Ni (space group Fm-3m), no spin | RPBE | volume per atom: 11.1 Å3/atom; vs experimental value: Ni (Fm-3m): volume 10.94 Å³/atom (293 K, diffraction)